Simulation summary

When a substitutional Ta impurity at the Nb site (Ta_Nb) in NbSc3O in R-3m (1 in 7) is calculated with HSE06 hybrid DFT, the mean density of states in a window of roughly ±0.4 eV centred on E_F is 0.825 states/eV per atom.

When the (0 0 1) surface of Ni2Ir in I4/mmm (15.4 Å film) is calculated with HSE12, the computed bandgap energy is 0.00 eV.

When a neutral Ta vacancy (V_Ta) in Nb3TaC2N2 in P-6m2 (32-atom cell, from the pure elements) is calculated with r2SCAN+SOC, the defect formation enthalpy ΔH_f is 4.22 eV.

We ran r2SCAN+rVV10 on a substitutional Ta impurity at the Ti site (Ta_Ti) in inverse spinel cobalt orthotitanate in Imma (1 in 4) (remark: not the ground state) and found that its net spin magnetization integrated over the cell is 23 Bohr magnetons and its largest single-site spin moment (m_max) is 2.597 Bohr magnetons.

We ran PET-OMAD-S (machine-learned potential) on Zr substituting for W in TiWP2 in P-3m1 (1 in 9) and found that its energy of substitution is -1.56 eV.

When a neutral Mn-on-Cr antisite in CrMn2Ga in Fm-3m (32-atom cell) is calculated with DFT (PBEsol) (remark: doubtful: the run may have ended in a false, metastable or unconverged electronic or spin state), the mean density of states in a window of roughly ±0.4 eV centred on E_F is 0.929 states/eV per atom, the spin polarisation near the Fermi level is -50.08 %, the net spin magnetization integrated over the cell is 10.82 Bohr magnetons and the largest single-site spin moment (m_max) is 1.527 Bohr magnetons.

We ran DFT-LDA on the (0 1 0) surface of BiMoO4 in Pnc2 (8.1 Å film) and found that its largest single-site spin moment (m_max) is 2.415 Bohr magnetons.

When a neutral Sn vacancy (V_Sn) (site 1 of 4) in a sheet of ZnSn4MgO6 (36-atom cell, from the pure elements) is calculated with HSE06 hybrid DFT, the defect formation enthalpy ΔH_f is 2.77 eV.

We ran DFT (PBEsol) on AlRuSr2O6 in Fm-3m (remark: not the ground state; doubtful: the moment doesn't fit the electron count, so bands are partly filled on this k-mesh) and found that its mean density of states in a window of roughly ±0.4 eV centred on E_F is 0.306 states/eV per atom, its spin polarisation near the Fermi level is 2.56 % and its largest single-site spin moment (m_max) is 1.562 Bohr magnetons.

When Ga2AlS3 in Cm is calculated with PET-OMAD-S+D3(BJ) (machine-learned potential), the incompressibility is 35 GPa.

When a neutral As vacancy in Rb2NaAsF6 in Fm-3m (40-atom cell, from the pure elements) is calculated with HSE06 hybrid DFT (remark: doubtful: it includes the strain energy of another functional's geometry), the defect formation enthalpy ΔH_f is 4.18 eV.

When a film, in (110) orientation, of GaNi3Mn (about 8 Å thick (on the ordered crystal's own axes), with Pd for the outermost Ni) is calculated with HISS (remark: doubtful), the work function is 4.42 eV.

In the lab, V2MgO4 (I41/amd) shows an ordered moment of 0.7 μB (for V, neutron diffraction). We ran r2SCAN+D3(BJ) on V2MgO4 in I41/amd (remark: not the ground state) and found that its spin polarisation near the Fermi level is 99.38 % and its largest single-site spin moment (m_max) is 1.642 Bohr magnetons.

We ran SevenNet-l3i5 (machine-learned potential) on CoMn4Ti5 in P4/mmm and found that its G_H is 56.98 GPa, its aggregate Young's modulus Y (VRH) is 157.6 GPa, its second-order elastic constant C11 is 320.3 GPa, its second-order elastic constant C12 is 175.1 GPa, its second-order elastic constant C13 is 174.2 GPa and its second-order elastic constant C33 is 325.7 GPa.

When the (0 1 0) surface of MoTi4 in P21/m (8.7 Å film) is calculated with HSE06 hybrid DFT (remark: doubtful: it includes the strain energy of another functional's geometry), the surface energy per unit area is 2.07 J/m².

We ran HSE06 hybrid DFT on ZnSnGe2O6 in C2/c and found that its computed E_g^dir is 3.357 eV.